Computed values

| Crystal | Space group | System | measured | Theory | Remark | Result |
|---|---|---|---|---|---|---|
| rhombohedral As7BGa5In | R3m | uniaxially strained by +1.5% along [0001] | - | r²SCAN | - | mean lateral strain ε_lat -0.278 % |
| Si2S3 | R-3m | - | - | r²SCAN+rVV10 | - | lowest zone-center optical phonon frequency (negative if imaginary) 117.1 cm⁻¹ |
| CdZn2In2O6 | R3m | - | - | PBEsol | - | directionally averaged hole effective mass (harmonic mean) 1.034 mₑ; shear modulus (VRH average) 36.42 GPa; modulus of elasticity (Hill average) 100.4 GPa; single-crystal elastic constant C11 200.5 GPa; single-crystal elastic constant C12 133.9 GPa |
| monoclinic Al2As4Sr3 | C2/c | external pressure of 0.5 GPa | - | r²SCAN | - | static dielectric constant 15.3 |
| triclinic O12PbSr4Zr3 | P-1 | - | - | HSE06 | doubtful: it includes the strain energy of another functional's geometry | formation energy referenced to the Pnma phases of SrZrO3 and SrPbO3 0.244 meV atom⁻¹ |
| alpha-GeTe | R3m | - | GeTe (Fm-3m): volume 27.27 Å³/atom (diffraction) | PET-OMAD-S (machine-learned potential) | - | atomic volume 26.1 Å³/atom |
| Y2Sc2InN5 | Immm | - | - | HSE06 | - | heat of formation -1.51 eV/atom |
| rhombohedral AlF6Rh | R-3 | uniaxially strained by -1.5% along [1-100] | - | PBEsol | - | theoretical energy gap 1.82 eV |
| tetragonal AcNaPb2S4 | I4/mmm | - | - | mTASK | - | effective mass of electrons 0.21 mₑ |
| monoclinic HfS2Se2Sn | Cm | uniaxially strained by -1.5% along [001] | - | r²SCAN+D3(BJ) | without LO-TO splitting | highest-frequency Γ mode without LO–TO splitting 321 cm⁻¹ |
| monoclinic HfPt2Se8Sn | P2/m | - | - | r²SCAN+rVV10 | - | lattice parameter a 6.388 angstrom; b lattice parameter 3.759 angstrom; c 11.87 angstrom; ρ 7.686 g/cm³; average nearest-neighbour interatomic distance 2.557 angstrom; conventional unit cell angle β 90.00 degrees |
| In2Al2AsSb3 | R3m | on the lattice of In2Al2PSb3 | - | PBEsol | - | density of electronic states g(E) within roughly 0.2 eV on either side of the Fermi level 0.039 states/eV per atom |
| orthorhombic Al2Ta | Pmmn | - | - | r²SCAN+rVV10 | - | theoretical energy gap 0.00 eV |
| Gd2Ir3Ga | R-3m | - | - | HSE06 | - | total magnetic moment per atom 2.36 μB/atom |
| Y3CoNi2 | P4/mmm | - | - | HSE06 | - | theoretical energy gap 0.00 eV |
| rhombohedral ordered Ga0.4Al0.6P0.2Sb0.8 | R3m | [0001], [11-20] shear strain component = +3% | - | MACE-MPA-0 (machine-learned potential) | - | lowest zone-center optical phonon frequency (negative if imaginary) 34.60 cm⁻¹ |